First-principles data

Calculations on TiNi5P (No. 123) with HISS (remark: without LO-TO splitting) yield a highest zone-center phonon frequency of 396 cm-1.

Calculations on rhombohedral Ca3SiO5 (R3m) (+1% uniaxial strain along [0001]) with rigid-ion Morse (force field) yield a volume of 14.1 Å³/atom. As measured, unstrained Ca3SiO5 (R3m) has a volume of 13.10 Å³/atom (diffraction).

With r²SCAN, we obtain for MnP-type nickel monogermanide a lattice constant a of 5.320 Å, a lattice constant b of 3.440 Å, a lattice constant c of 5.809 Å, a density of 8.204 g/cm³ and a mean distance to the nearest neighbour of 2.324 Å. In the lab, it shows a = 5.381, b = 3.428, c = 5.811 Å (diffraction, on the paper's own axes).

Calculations on Cu2CdSiSe4 (Pmn21) (+6.75% shear strain between [100] and [001]) with PET-OMat-S (machine-learned potential) (remark: without LO-TO splitting) yield a highest zone-center phonon frequency of 394 cm-1.

Calculations on Ga5N3Sb2 (R3m) with rMS-RPBEl (remark: doubtful: it includes the strain energy of another functional's geometry) yield a formation energy of -0.06 eV/atom.

With MN12-SX, we obtain for VIrPb (F-43m) a calculated smallest direct gap of 1.523 eV.

Calculations on CePdAs (No. 194) with HSE06 yield a net magnetic moment of 0.34 μB/atom.

With r2SCAN+SOC, we obtain for FeMn3Al4 (No. 123) a net magnetic moment of 1.08 μB/atom.

With r²SCAN, we obtain for CaZn2Ga2N4 (No. 8) a mean electron effective mass of 0.19 m_e.

Calculations on Hf3TiCN3 (Pmmm) with PBEsol+DMFT yield a largest lasting moment of a d shell in the paramagnet of 0.197 μB, a largest instantaneous moment of a d shell of 1.452 μB and a mass enhancement of the quasiparticles of 1.171.

With PBEsol, we obtain for LaAuS2 (No. 11) (uniaxial strain ∥ [100]: +3.6%, transverse dimensions constant) a lowest optical phonon at the zone centre (negative if imaginary) of 19.91 cm⁻¹, a mean electronic relative permittivity of 6.195 and a long-wavelength refractive index (mean over directions) of 2.489.

Calculations on LaY4Cu (No. 123) with HSE06 yield a lowest optical phonon at the zone centre (negative if imaginary) of 44.91 cm⁻¹.

With r²SCAN, we obtain for PbZn3STe3 (No. 160) (at the lattice parameters of HgZn3STe3) (remark: without LO-TO splitting) a highest zone-center phonon frequency of 319 cm-1.

Calculations on ordered SrS0.75Se0.25 (No. 221) with PBEsol yield a volume of 27.4 Å³/atom.

Calculations on Mg3Zn3S2Te2Se2 (No. 8) with r²SCAN yield a mean electronic relative permittivity of 5.437 and a long-wavelength refractive index (mean over directions) of 2.332.

With PBEsol, we obtain for In4As2NP (No. 8) (under uniaxial strain of +2% in the [001] direction) an energy relative to the unstrained cell of 2.074 meV/atom and a uniaxial stress, positive in tension of 1.404 GPa.